How well do first-principles methods describe vacancy-ordered double perovskite Cs2WCl6 (Fm-3m)?

Lattice constant a. Calculations give 10.29 Å with DFT-r2SCAN, 10.13 Å with DFT-PBEsol and 10.55 Å with DFT-PBE. Experiment gives 10.245 Å (293 K, diffraction), 10.27 Å (K2PtCl6 type, X-ray powder diffraction) and 10.326 Å (synchrotron powder X-ray diffraction).